Simulation summary

Q: What does RPBE give for NiAl (P213) (compare: structure)?
A: The volume in RPBE is 12.68 Å³ per atom and the formation energy in RPBE is -0.613 eV per atom.
When NiAl (Pm-3m) is measured, the volume is 11.96 Å³/atom (diffraction). When NiAl (β′, Pm-3m) is measured, the formation enthalpy is -118 kJ/mol (298 K).

Task: estimate the r2SCAN result for BaCu2O4 (Cmmm).
Answer: density 4.98 g/cm³, energy above competing phases -69 meV/atom and cohesive energy 4.47 eV/atom

Task: estimate the r2SCAN result for MnCo2H3 (I41/amd, no. 141).
Answer: volume 6.7 Å³/atom

Task: estimate the r2SCAN result for Tb6OsIr (Amm2, no. 38) (remark: 4f moments left out).
Answer: net moment 0.00 μB/atom

Task: estimate the r2SCAN+U result for K2V3O6(PO4) (Pna21).
Answer: theoretical least direct gap 1.03 eV

Q: What does PBE give for spinel cadmium chromium sulfide?
A: The net moment is 0.86 μB/atom.
Experiment gives CdCr2S4 (Fd-3m) a saturation moment per atom of 0.8571 μB.

Task: estimate the r2SCAN result for lithium disilicate (Li2Si2O5) (C2, no. 5).
Answer: density 2.36 g/cm³, energy above competing phases 95 meV/atom and cohesive energy 5.70 eV/atom
When Li2Si2O5 (phase not stated) is measured, the density is 2.45 g/cm³ (single crystal).

Task: estimate the r2SCAN+rVV10 result for La2PI (P63/mmc, no. 194).
Answer: net moment 0.00 μB/atom